Calculated properties

- gold monoiodide (space group P42/ncm, No. 138): HSE06 hybrid DFT calculated bandgap 2.20 eV
- ordered W0.5Mo0.5Te2 (space group P-6m2, No. 187): DD-r²SCANH with spin-orbit coupling calculated bandgap 0.85 eV
- Cs2YCuBr6 (space group Fm-3m): HSE06 hybrid DFT calculated bandgap 4.08 eV
- copper diselenide (space group Pnnm, No. 58): r²SCAN+rVV10 calculated bandgap 0.00 eV [measured: CuSe2 (Pa-3): band gap 0 eV (a metal, no gap)]
- OF2 (space group Pnma): HSE06 hybrid DFT calculated bandgap 5.46 eV
- Ba2MgIn2As4 (space group C222, No. 21): HSE06 hybrid DFT calculated bandgap 0.81 eV
- Cs2SnBiAs (space group Pbam, No. 55): HSE06 hybrid DFT calculated bandgap 1.11 eV
- RbB2F7 (space group P-421m, No. 113): HSE06 hybrid DFT calculated bandgap 10.76 eV
- CdAu2Se4 (space group P-4, No. 81): r²SCAN+rVV10 calculated bandgap 0.75 eV
- In(CN2)F (space group Pmmm, No. 47): HSE06 hybrid DFT calculated bandgap 2.16 eV
- RbCdSb (space group Pnma, No. 62): HSE06+D3 calculated bandgap 0.84 eV
- ordered Hg0.5Zn0.5Te (space group R3m, No. 160): HSE06 hybrid DFT calculated bandgap 0.85 eV